| Compound | Space group | System | Method | Remark | Result | experimental value |
|---|---|---|---|---|---|---|
| SrPbTi$_2$O$_6$ (strontium lead titanium oxide) | Amm2 | -3% biaxial strain in the (001) plane, other dimensions held | PBEsol | - | nearest-neighbor distance averaged over all atoms 2.000 Å; shortest Pb–X distance (X in the first shell) 2.507 Å; first-shell Pb bond distance (max.) 2.518 Å | - |
| Sc3YB2N6 | Cm | -3% biaxial strain in the (100) plane, other dimensions held | r2SCAN+rVV10 | - | harmonic average of the effective mass of holes over crystal directions 1.435 m_e | - |
| Ge$_5$PbSi$_4$ | I$\bar{4}$m2 | - | PET-OMAD-S (machine-learned potential) | - | ΔH$_f$ 0.10 eV atom⁻¹ | - |
| rutile-type O$_2$Si | - | +2.4% uniaxial strain along [110] | r²SCAN | - | ΔE vs. the undeformed cell 7.695 meV atom⁻¹; uniaxial stress (+ tensile, − compressive) 12.70 GPa | - |
| AsIn$_3$P$_2$ | C222$_1$ | - | PET-OMat-S (machine-learned potential) | - | longitudinal sound velocity v$_l$ (polycrystalline) 4.396 km s⁻¹; polycrystalline transverse sound velocity 2.477 km s⁻¹; elastic-constant Debye temperature T$_D$ 271.9 K | - |
| AsBaNi$_2$P | I4mm | - | LDA | - | electronic DOS in a window of about ±0.2 eV centered on the Fermi energy 0.729 states/eV per atom | - |
| Pt$_5$NiSi$_3$ (platinum nickel silicide) | Amm2 | -2% biaxial strain in the (001) plane | PBEsol | - | first-shell Si bond distance (max.) 2.721 Å; ε$_{zz}$ (z normal to the (001) plane) 3.303 % | - |
| SeTeZr | P3m1 | - | vdW-DF-C09 | doubtful: it includes the strain energy of another functional's geometry | ΔH$_f$ -1.17 eV atom⁻¹ | - |
| MgCaZnO3 | P3m1 | - | PBEsol | without LO-TO splitting | highest optical phonon frequency at Γ 587 cm⁻¹ | - |
| ordered Au$_3$Sn$_{0.5}$Ge$_{0.5}$ | Pmm2 | -2.4% biaxial strain in the (001) plane | PBEsol | doubtful | ΔE vs. the undeformed cell 6.333 meV atom⁻¹ | - |
| CdZnTe2 | R3m | - | PET-OMAD-S (machine-learned potential) | - | volume per atom 31.1 A^3/atom | - |
| YInAl2O6 | Cm | - | PBEsol | - | mass density 4.764 g cm⁻³; nearest-neighbor distance averaged over all atoms 1.851 Å; cell length a 12.97 Å; length of lattice vector b 3.236 Å; lattice constant c 5.967 Å; lattice parameter β (conventional cell) 100.2 ° | - |
| B3SbP4 | P-4m2 | - | PBE | - | calculated bandgap energy 0.00 eV | - |
| As$_2$BGa | R3m | -1.5% biaxial strain in the (0001) plane | PET-OMAD-S (machine-learned potential) | - | ΔE vs. the undeformed cell 4.846 meV atom⁻¹; direction-averaged in-plane stress σ$_{ip}$ (positive for tension) -2.868 GPa | - |
| cubic CaO$_3$Ti | - | at 12 GPa | LDA | - | volume per atom 10.5 A^3/atom | CaO3Ti (Pnma) at ambient pressure: volume = 11.17 Å³/atom (298 K, diffraction) |
| zinc-blende HfN | - | - | revPBE | - | electronic DOS in a window of about ±0.2 eV centered on the Fermi energy 0.312 states/eV per atom; avg. Fermi velocity v$_F$ 7.540 10⁵ m/s | - |
| GeIrNi$_3$Si$_3$ | Pm | - | PBEsol | - | mass density 8.511 g cm⁻³; nearest-neighbor distance averaged over all atoms 2.316 Å; cell length a 5.235 Å; length of lattice vector b 3.369 Å; lattice constant c 5.809 Å; lattice parameter β (conventional cell) 90.13 ° | - |
| 4H-SiC | P63mc | started as P63mc (form 1) | vdW-DF-cx | - | ΔH$_f$ -0.25 eV atom⁻¹ | formation enthalpy = -66.6 kJ/mol (4H) |
| ordered AlSe$_{0.5}$S$_{0.5}$ | R3m | - | SevenNet-l3i5+D3(BJ) (machine-learned potential) | - | volume per atom 22.7 A^3/atom | - |
| L12 Au$_3$Pd | Pm$\bar{3}$m | - | PBEsol | - | electronic DOS in a window of about ±0.2 eV centered on the Fermi energy 0.329 states/eV per atom; avg. Fermi velocity v$_F$ 8.414 10⁵ m/s; polycrystalline shear modulus in the Voigt-Reuss-Hill approximation 30.34 GPa; Hill-averaged Young's modulus 86.20 GPa; elastic modulus C$_{11}$ 204.0 GPa; elastic modulus C$_{12}$ 169.4 GPa | - |
| CoNi$_3$ intermetallic | Cmmm | -1% biaxial strain in the (001) plane | PBEsol | - | first-shell Co bond distance (max.) 2.456 Å; ε$_{zz}$ (z normal to the (001) plane) 0.716 % | - |
| zinc-blende Si$_{0.5}$Ge$_{0.5}$ | F$\bar{4}$3m | -1% biaxial strain in the (001) plane | r²SCAN | without LO-TO splitting | highest optical phonon frequency at Γ 421 cm⁻¹ | Si0.5Ge0.5 (diamond-type random alloy, Fd-3m): highest zone-centre phonon = 490 cm⁻¹ (film, 300 K, Raman scattering) |
| hexagonal S4VW | P-6m2 | +4.5% shear strain between [0001] and [11-20] | PBE+D3(BJ) | - | calculated bandgap energy 0.00 eV | - |
| MnCoPtNi | Pmm2 | +0.5% biaxial strain in the (100) plane | LDA | - | electronic DOS in a window of about ±0.2 eV centered on the Fermi energy 1.361 states/eV per atom; avg. Fermi velocity v$_F$ 2.022 10⁵ m/s; spin polarization near E$_F$ -4.02 %; largest atomic spin magnetic moment 3.088 Bohr magnetons | - |